Computed values

rev-vdW-DF2 run on RbAuClF2 (C2/m) (remark: doubtful) finished: hole effective mass (harmonic mean over directions) = 2.470 mₑ
r2SCAN meta-GGA run on ZnAlBO4 (No. 82), -0.8% isotropic strain within the (001) plane finished: V/N = 10.0 Å3/atom
GGA-PBEsol run on SrHfF6 (No. 225), initially R-3 finished: V/N = 21.4 Å3/atom; vs lab value: SrHfF6 (P21/c): volume 15.94 Å³/atom (293 K, diffraction)
HSE06 hybrid DFT run on MgLaCu2Zn2 (No. 164) finished: softest optical mode frequency at q = 0 (negative if unstable) = 79.48 cm⁻¹
GGA-PBEsol run on Ta2Ru (No. 123) finished: V/N = 16.2 Å3/atom
HSE06 hybrid DFT run on Y3Ni2Au (No. 123) finished: heat of formation = -0.53 eV/atom
SevenNet-0 (machine-learned potential) run on YFeOSe2 (C2/m) finished: Debye temperature Θ_D from the average sound velocity = 294.1 K
HISS run on MgZr2Rh (P4mm), at 1.5 GPa finished: calculated bandgap energy = 0.00 eV
GGA-PBEsol run on Ca3Sn2GeTe6 (P1) (remark: doubtful) finished: hole effective mass (harmonic mean over directions) = 0.088 mₑ
GGA-PBEsol run on Ga5PAs4 (No. 119), +0.8% isotropic strain within the (001) plane finished: energy relative to the unstrained structure = 1.033 meV/atom, mean biaxial stress (tension positive) = 0.926 GPa
GGA-PBEsol run on K2HfI6 (No. 148) (remark: doubtful) finished: effective mass of electrons = 1.21 mₑ
GGA-PBEsol run on BaSrAuAs (No. 216) finished: heat of formation = -0.94 eV/atom